DFT results

Pt3TeSe3S2 (Cm), -4.5% biaxial strain in the (010) plane; GGA-PBEsol; V/N: 19.1 A^3/atom
Sr2NiPd (P63/mmc); r²SCAN; magnetic moment: 0.07 μ_B/atom
Ti7Ni6 (R-3m), (0001)-plane biaxial strain: -0.75%; r²SCAN; density of states within about 0.4 eV of the Fermi energy: 1.136 states/eV per atom; strain energy Es: 1.318 meV atom⁻¹; mean in-plane normal stress in the tension-positive convention: -2.333 GPa
GdNi4In (F-43m), with the lattice vectors of UNi4In; PBEsol+U; magnetic moment: 1.16 μ_B/atom [experiment: unstrained GdNi4In (F-43m): saturation moment per atom 1.15 μB (powder, 2 K, SQUID magnetometry)]
thortveitite-type Mn2V2O7, (001)-plane biaxial strain: -0.8%; MN15; magnetic moment: 0.91 μ_B/atom
Sr2Pd3CdBi4 (P-4m2); GGA-PBEsol; heat of formation: -0.54 eV/atom
Ba2Cu2Cd2Te5 (P1); HSE06; V/N: 32.2 A^3/atom
C4H6N6Se3 (C2/c); rVV10; mh* (harmonic average over directions): 1.474 m_0
Ti2MnRh2PdGa2 (P-4m2); GGA-PBEsol; density of states within about 0.2 eV of the Fermi energy: 0.340 states/eV per atom; Voigt–Reuss–Hill shear modulus: 82.11 GPa; Hill-averaged Young's modulus: 217.7 GPa; elastic stiffness c11: 328.1 GPa; elastic stiffness c12: 120.6 GPa; elastic stiffness c13: 178.4 GPa
Lu3NiGa2Al3 (P-62m); r²SCAN; unit-cell parameter a: 6.755 angstrom; lattice constant c: 4.163 angstrom; ρ: 8.114 g/cc; average nearest-neighbor distance ⟨dNN⟩: 2.674 angstrom
Fe3PtNi2 (Cmmm), [001]–[100] shear strain: +1.2%; SevenNet-l3i5 (machine-learned potential); strain energy Es: 0.377 meV atom⁻¹; tangential stress: 0.819 GPa
InNi8CuSn2 (P3m1), with the lattice vectors of PdNi8CuSn2; AM05; density of states within about 0.4 eV of the Fermi energy: 0.826 states/eV per atom
B7P2AsSb4 (R3m); GW (G₀W₀@HSE06); calculated energy gap: 1.05 eV
Zr5Ni4Al (P4/m), -0.8% uniaxial strain along [110]; MACE-MPA-0 (machine-learned potential); strain energy Es: 0.285 meV atom⁻¹; uniaxial tensile stress (negative in compression): -0.672 GPa
CaNi2AlAs (I-4m2); r²SCAN; density of states within about 0.2 eV of the Fermi energy: 0.511 states/eV per atom
ordered Hg0.75Zn0.25S0.25Te0.75 (R3m); GGA-PBEsol; lowest ω_opt(Γ) (< 0 if imaginary): 17.27 cm-1; R(589 nm): 36.57 %; real part of the complex refractive index at 589 nm: 3.368; absorption index k at 589 nm: 1.469; real part of the complex refractive index at 193 nm: 1.428; absorption index k at 193 nm: 2.127
RhCoAl2 (Fm-3m); r²SCAN; density of states within about 0.2 eV of the Fermi energy: 0.338 states/eV per atom; average electron speed at the Fermi level: 4.040 10⁵ m/s; Voigt–Reuss–Hill shear modulus: 110.2 GPa; Hill-averaged Young's modulus: 280.3 GPa; elastic stiffness c11: 315.6 GPa; elastic stiffness c12: 150.2 GPa
MoCo3Si5 (I-4m2); r²SCAN; elastic stiffness c33: 297.1 GPa; elastic stiffness c44: 97.71 GPa; Poisson's ratio (Voigt–Reuss–Hill average): 0.305; longitudinal sound speed in the polycrystalline material: 7.456 km s⁻¹; isotropic aggregate VS: 3.952 km s⁻¹; Debye temperature derived from elastic moduli: 557.8 K
ordered Mg0.25Cd0.75Se0.25Te0.75 (P3m1); r²SCAN; bulk modulus: 42 GPa
Y3TiO (Pm-3m), on the lattice of Y3ZrO; AM05; calculated energy gap: 0.00 eV
YFeSi (Pnma); r²SCAN; V/N: 16.5 A^3/atom
TaNbSi3C5 (P3m1); HSE06; calculated energy gap: 0.00 eV
TiTaIrCo5 (Pmm2); r²SCAN; heat of formation: -0.20 eV/atom
Ba2NiAg3Si2 (P3m1), with the lattice vectors of Ba2NiCu3Si2; GGA-PBEsol (remark: doubtful); Debye temperature derived from elastic moduli: 259.1 K
AuCuTe (Cmcm); GGA-PBEsol; lowest ω_opt(Γ) (< 0 if imaginary): 36.30 cm-1
InB3N4 (Amm2); HSE06; calculated min. direct gap: 2.133 eV; mh* (harmonic average over directions): 0.753 m_0
Sb2CrO2S3 (I4/mmm), FM ordering; HSE06; calculated energy gap: 0.00 eV
PtNi4Al5 (P4/m), (001)-plane biaxial strain: -2%; r²SCAN; unit-cell parameter a: 6.372 angstrom; lattice constant c: 3.000 angstrom; ρ: 7.699 g/cc; average nearest-neighbor distance ⟨dNN⟩: 2.485 angstrom; minimum distance from Al to its nearest neighbors: 2.469 angstrom; longest Al–neighbour distance in the first coordination sphere: 3.000 angstrom
PtCuAl3 (Imm2); PET-OMat-S (machine-learned potential); heat of formation: -0.45 eV/atom
Zr3TaSn2 (P-3m1); r²SCAN; elastic stiffness c33: 213.0 GPa; elastic stiffness c44: 34.37 GPa; Poisson's ratio (Voigt–Reuss–Hill average): 0.354; longitudinal sound speed in the polycrystalline material: 4.468 km s⁻¹; isotropic aggregate VS: 2.125 km s⁻¹; Debye temperature derived from elastic moduli: 256.8 K
GaAlSTeSe (P1), (100)-plane biaxial strain: -1%; r²SCAN; V/N: 26.4 A^3/atom
Ta4Co3Ni (Amm2); GGA-PBEsol; heat of formation: -0.20 eV/atom